Computed values

DFT (PBEsol) predicts that Na5LiO6 (R32) (remark: doubtful: the cell and its end members may not have kept one structure) has a mixing enthalpy with respect to P-6m2 LiO and P-6m2 NaO of 65.10 meV per atom.
DFT (PBEsol) predicts that Al2Si2S5O (Cm) has an incompressibility of 80 GPa.
DFT (r2SCAN) predicts that ZnMg3O4 (P4/mmm) ([100] axis strained by -4.5%, remaining dimensions unchanged) has an average distance from each atom to its closest neighbor of 2.063 angstrom, a d_min(O–first shell) of 2.063 angstrom and a maximum first-shell bond length around oxygen of 2.138 angstrom.
AM05 predicts that Ga3Y4Mg (P4/mmm) has a density of states within about 0.2 eV of the Fermi energy of 0.608 states/eV per atom.
HISS gives BaCoIrCu (Cm) a density of states within about 0.4 eV of the Fermi energy of 0.370 states/eV per atom, a degree of spin polarisation around E_F of -12.57 % and a largest on-site spin moment of 2.293 Bohr magnetons.
HSE06+BSE gives SnB2O3F2 (P31m) a binding energy of the first direct exciton of 0.862 eV, an E_X (lowest bright state) of 5.151 eV and a refractive index at 589 nm including excitonic effects of 1.948.
DFT (r2SCAN) gives PbTiScNaO6 (R3) an orientationally averaged electronic relative permittivity ε_r,∞ of 5.191, a directionally averaged long-wavelength refractive index of 2.278 and a linear birefringence (e-ray index minus o-ray index) of -0.032.
MACE-MPA-0 (machine-learned potential) gives Al2CaS4 (P-42m) a mean atomic volume of 25.2 Å³ per atom.
DFT (r2SCAN) gives LuY3B4 (Cm) (+0.8% isotropic strain within the (001) plane) a density of states within about 0.2 eV of the Fermi energy of 0.583 states/eV per atom, a strain energy of 1.546 meV per atom and a mean biaxial stress (tension positive) of 1.629 GPa.
MS-PBEl predicts that ZnCuBa2 (R3m) has a mean atomic volume of 38.7 Å³ per atom.
DFT (r2SCAN) gives Cd5S4Te (I-4m2) (remark: without LO-TO splitting) a maximum zone-center phonon frequency (no LO-TO splitting) of 276 cm-1.
hybrid DFT (HSE06) predicts that Ir3MnV2 (P4/mmm) has a computed band-gap energy of 0.00 eV.
DFT-LDA gives LaRhIn5 (P4/mmm) a density of states within about 0.2 eV of the Fermi energy of 0.335 states/eV per atom.
DFT (PBEsol) gives Zn2Mg3Se5 (I-4m2) (remark: without LO-TO splitting) a maximum zone-center phonon frequency (no LO-TO splitting) of 338 cm-1.
In experiments on unstrained HfGeO4 (I41/a), the volume is 10.34 Å³/atom (diffraction). MACE-MPA-0 (machine-learned potential) predicts that HfGeO4 (Cmmm) (+3% isotropic strain within the (001) plane) has a mean atomic volume of 11.7 Å³ per atom.
AM05 gives SnNi2Y2 (Immm) a mean atomic volume of 19.3 Å³ per atom.